In the lab, BP (F-43m) shows a hole mobility of 500 cm²/(V s) (1e+18 carriers per cm³, 295 K). Calculations on wurtzite BP (P63mc) (+1.6% biaxial strain in the (11-20) plane) with PBEsol on HSE06 bands + SOC yield a μ_p normal to the strained plane at room temperature of 5702 cm²/Vs.